HSE06+D3 run on pentaerythritol (C5H12O4) finished: atomic volume = 7 A^3/atom; vs expt.: volume = 7.49 Å³/atom (15 K, diffraction)
PET-OMat-S (machine-learned potential) run on Zr-Ni-Li-Ag compound Zr4Ni4LiAg (#127) finished: atomic volume = 17 A^3/atom
r²SCAN run on SrCaAg2AsP (#164), +3% biaxial strain parallel to (0001) finished: atomic volume = 24 A^3/atom
GGA-PBEsol run on Ni8As2P (#12), -1.6% biaxial strain parallel to (001) finished: atomic volume = 11 A^3/atom
PET-MAD-S 1.6 (machine-learned potential) run on sodium cesium hydride Na4CsH5 (#166) finished: atomic volume = 17 A^3/atom
r²SCAN run on CsMg2Cd2As3 (Pmmm) finished: atomic volume = 28 A^3/atom
PET-OMAD-S (machine-learned potential) run on Ag2SnSSe2 (Cmc21) finished: atomic volume = 26 A^3/atom
r²SCAN run on Al5NPAs3 (#160), under an applied pressure of 1.5 GPa finished: atomic volume = 19 A^3/atom